DFT results

Q: What does MACE-MPA-0 (machine-learned potential) give for ordered In0.8Al0.2P0.4Sb0.6 [Imm2, No. 44] (-0.5% biaxial strain in the (001) plane)?
A: The atomic volume is 30.4 A^3/atom.

Q: What does GFN1-xTB (tight binding) give for ordered Si0.5Ge0.5 [P-6m2, No. 187]?
A: The bulk elastic modulus is 76 GPa.

Task: estimate the r2SCAN result for ZrW3O8 [P-4m2, No. 115] (remark: doubtful: it includes the strain energy of another functional's geometry).
Answer: formation energy per atom -2.26 eV atom⁻¹

Q: What does PBE give for HfFeGe2 [Immm, No. 71]?
A: The formation energy per atom is -0.45 eV atom⁻¹.

Q: What does GLLB-SC give for B3 AlAs (-2% biaxial strain in the (001) plane)?
A: The calculated band gap is 2.35 eV.
In experiments on unstrained AlAs (F-43m), the band gap is 2.16 eV (298 K).

Task: estimate the PBEsol result for cotunnite (PbCl2) [Pnma] (+1.2% biaxial strain in the (010) plane).
Answer: wavenumber of the lowest-lying optical phonon at the Brillouin zone centre (negative if imaginary) 21.93 cm^-1, ε∞ (isotropic average) 5.137 and polarization-averaged long-wavelength refractive index 2.266
In experiments on unstrained PbCl2 (Pnma), the electronic permittivity is 4.5 (square of refractive index). In experiments on unstrained PbCl2 (cotunnite, Pnma), the refractive index is 2.2 (at 589 nm).

Task: estimate the MACE-MPA-0 (machine-learned potential) result for Mn6InGeC2 [P4/mmm, No. 123].
Answer: formation energy per atom -0.11 eV atom⁻¹

Task: estimate the PBE result for KSrI3 [P4/mbm, No. 127].
Answer: mass density 3.381 g/cm³, mean NN distance 3.367 Å, lattice parameter along the a axis 8.791 Å, lattice constant c 6.450 Å and ⟨dNN⟩ (I site, 2-fold coordination) 3.260 Å

Q: What does PBE give for ordered K0.5Li0.5TaO3 [Cmmm, No. 65]?
A: The Debye temperature from elastic constants is 563.5 K.

Task: estimate the LDA result for Ag2ZnSiS4 [P-3m1, No. 164] (remark: doubtful: it includes the strain energy of another functional's geometry).
Answer: formation energy per atom -0.30 eV atom⁻¹

Q: What does LDA give for GeSe2 [P-3m1, No. 164]?
A: The bulk elastic modulus is 38 GPa.

Q: What does SCAN give for B1 CrN (remark: not the ground state)?
A: The electronic density of states near the Fermi level (within about 0.2 eV) is 0.184 states/eV per atom, the mean Fermi speed is 2.896 10⁵ m/s, the near-EF spin polarization is 61.59 % and the maximum local spin moment is 2.812 μB.
In the lab, it shows an ordered moment of 2.4 μB (for Cr, in the orthorhombic phase below the Néel point, by neutron diffraction).

Task: estimate the PBEsol result for TaWN2 [Pmm2, No. 25] (Pmm2 order with 33% unlike pairs).
Answer: calculated band gap 0.00 eV

Q: What does r2SCAN give for HfV2O6 [P-3m1, No. 164]?
A: The electronic density of states near the Fermi level (within about 0.2 eV) is 0.521 states/eV per atom, the near-EF spin polarization is 100 % and the maximum local spin moment is 1.197 μB.

Q: What does GFN1-xTB (tight binding) give for SnGe3Si8 [P3m1, No. 156]?
A: The stiffness matrix element C44 is 26.60 GPa, the VRH Poisson's ratio is 0.306, the empirical Vickers hardness estimate is 5.212 GPa, the longitudinal wave speed cL in a polycrystal is 6.076 km/s, the transverse elastic wave velocity in the polycrystal is 3.213 km/s and the Debye temperature from elastic constants is 374.8 K.

Q: What does LDA give for ZrSi3O8 [P2/m]?
A: The formation energy per atom is -3.18 eV atom⁻¹.